Mn2TeI2 in Cc by r²SCAN => maximum altermagnetic spin splitting 0.33 eV, average altermagnetic spin splitting 0.072 eV, energy of the lowest non-altermagnetic order relative to the lowest altermagnetic order 12.7 meV per magnetic atom
LiYSn in Pnma by r²SCAN => modulus of rigidity (G) 45 GPa, Young's modulus of elasticity 107 GPa
AlBe₂CN in Pnma by r²SCAN => bulk modulus B 192 GPa
CaCl₃Tl in Pnma by r2SCAN+rVV10 => D_calc 4.10 g/cm^3, energy above the convex hull of competing phases 8 meV/atom, cohesive energy 3.88 eV/atom; vs expt.: CaCl3Tl (phase not stated): density 3.77 g/cm³
AgF₄ in Im3̄m by GGA-PBE => cell volume per atom 18.5 Å^3/atom
Cu₂GeO₄ in P2/m by r²SCAN => maximum local moment m_max 0.62 μB, volume magnetization μ0M 0.00 T, magnetic energy difference ΔE = E_other − EFM (lowest-energy other order) -21 meV per magnetic atom; vs expt.: Cu2GeO4 (I41/amd): ordered moment 0.89 μB (for Cu, 2 K, neutron powder diffraction)
AuKO₂ in C2/c by HSE => calculated bandgap 3.40 eV
As₂BaCuZn in Cccm by r²SCAN => net magnetization 0.00 Bohr magnetons per atom
V5CoB12 in P6/mmm by r²SCAN => net magnetization 0.00 Bohr magnetons per atom
CaMg4GeAs2 in P-3m1 by HSE => calculated direct band gap 1.65 eV
SbBr3Cl6 in C2 by r2SCAN+D4 => cell volume per atom 38.3 Å^3/atom
Br₂CuO₂Sr₂ in I4/mmm by r2SCAN+rVV10 => net magnetization 0.00 Bohr magnetons per atom